At the r2SCAN level, MnTcO4 (Cmmm) (remark: the magnetic order is undecided) shows a maximum local magnetic moment of 2.42 μ_B, a saturation magnetization of 0.10 T and an unsigned degree of spin polarisation at EF of 35 %. At the r2SCAN level, Sc2Ge5 (Imma, No. 74) shows a V/N of 20.7 A^3/atom. At the r²SCAN+U+rVV10 level, MnCrF7 (C2) shows a ΔEf of -2.71 eV/atom. According to r2SCAN, Ca2GaSnN3 (P21/c) has a ρ_calc of 4.95 g cm⁻³, a decomposition energy (negative if stable) of 45 meV/atom and an energy of cohesion of 4.25 eV/atom. According to r²SCAN+rVV10, NdFeTe3 (Cmcm, No. 63) has a ΔEf of -0.73 eV/atom. According to HSE06, Na2S4O6·2H2O (C2, No. 5) has a calculated direct gap Eg^dir of 4.82 eV. At the r2SCAN level, Mn2CoNi2 (C2/m, No. 12) shows a calculated energy band gap of 0.00 eV. According to r2SCAN, the (0001) surface of Nb2FeCo2Sb3 (R3m) (another cut) has a γ_surf of 0.51 J m⁻². At the r2SCAN level, Cu2RhO2F (C2/m, No. 12) (remark: the magnetic order is undecided) shows a maximum local magnetic moment of 0.23 μ_B, a saturation magnetization of 0.02 T, an unsigned degree of spin polarisation at EF of 72 % and a magnetic energy difference ΔE = E_other − EFM (lowest-energy other order) of 4 meV per magnetic atom. At the r2SCAN level, cubic BaOsO3 (spin-unpolarized) shows a V/N of 12.9 A^3/atom. At the r2SCAN level, Sc2Be5C4 (P63/mmc) shows a bulk modulus of 183 GPa. At the r2SCAN level, the (331) surface of AuGa2 (Fm-3m) shows a work function φ of 4.44 eV. According to r2SCAN, Sc2Mn2CoGa (C2/m, No. 12) has an elastic shear modulus of 64 GPa and a Young modulus of 156 GPa. At the r²SCAN+DMFT at 600 K with a fixed double counting level, CoIr (I4_1/amd, No. 141) (double counting: fixed, kelvin: 600) shows a relative DMFT spectral weight of the magnetic ions at the poorer gap edge (taken as 0 for no gap or a gap set by a wide band) of 0.00 %. According to r²SCAN+rVV10, InSn3Sb (Cm, No. 8) has a magnetic moment of 0.00 μB/atom. At the r2SCAN level, La3Th4Ga3 (P6_3mc, No. 186) shows a V/N of 30.3 A^3/atom. At the r²SCAN+U level, Fe2TiO5 (Cmcm) shows a maximum local magnetic moment of 3.90 μ_B, a saturation magnetization of 0.00 T and a magnetic energy difference ΔE = E_other − EFM (lowest-energy other order) of -116 meV per magnetic atom. According to r2SCAN, TaAu2 (I4/mmm) has an elastic shear modulus of 37 GPa and a Young modulus of 104 GPa. According to r2SCAN, BaYGe2 (P21/m) has a ρ_calc of 5.69 g cm⁻³, a decomposition energy (negative if stable) of 90 meV/atom, an energy of cohesion of 4.24 eV/atom and an electronic density of states at the Fermi level N(EF) of 0.59 per eV per atom. According to r2SCAN, MnNb2N3 (Cmcm) has a V/N of 10.5 A^3/atom. At the r²SCAN+rVV10 level, Ag12Au3Te6SBr (R3, No. 146) shows a calculated energy band gap of 0.49 eV. According to r2SCAN, beryllium silicate (Be2SiO4) (Pc, No. 7) has a V/N of 8.7 A^3/atom. Experimentally, Be2SiO4 (R-3) has a volume of 8.85 Å³/atom (diffraction). At the r²SCAN+U level, Cs4Mn3(AsF6)F9 (Cmcm, No. 63) shows a magnetic moment of 0.00 μB/atom. According to r²SCAN+rVV10, the (11-22) surface of Cr6SbSe5 (P-62m) has a γ_surf of 0.77 J m⁻². According to r2SCAN, Be2AlPN4 (I-4, No. 82) has a ΔEf of -1.27 eV/atom. According to r2SCAN, the (331) surface of Ga8PbAs6Te (F-43m, No. 216) has a γ_surf of 0.62 J m⁻². According to r2SCAN, CaCoSiH (P4/nmm, No. 129) has a ΔEf of -0.53 eV/atom. According to r²SCAN+U, MnFe3O2(PO4)2 (P2_1/c, No. 14) has a maximum local magnetic moment of 4.19 μ_B, a saturation magnetization of 0.00 T and a magnetic energy difference ΔE = E_other − EFM (lowest-energy other order) of -96 meV per magnetic atom. According to r2SCAN, BaRuF6 (R-3, No. 148) has a ρ_calc of 5.13 g cm⁻³, a decomposition energy (negative if stable) of -89 meV/atom and an energy of cohesion of 4.62 eV/atom. At the r²SCANh level, barium titanium sulfide (BaTiS3) (P2_1/c, No. 14) shows a calculated energy band gap of 1.20 eV. As measured, BaTiS3 (quasi-1D hexagonal, P63cm) has a band gap of 0.35 eV (polarised infrared transmission). At the r²SCAN+rVV10 level, Nb2Se5 (P2_1/m, No. 11) (remark: the magnetic order is undecided) shows a maximum local magnetic moment of 0.54 μ_B, a saturation magnetization of 0.06 T, an unsigned degree of spin polarisation at EF of 51 % and a magnetic energy difference ΔE = E_other − EFM (lowest-energy other order) of 0.0 meV per magnetic atom. According to r²SCAN+rVV10, CoGeNS2 (P-3m1, No. 164) has a ρ_calc of 5.00 g cm⁻³, a decomposition energy (negative if stable) of 152 meV/atom and an energy of cohesion of 4.26 eV/atom.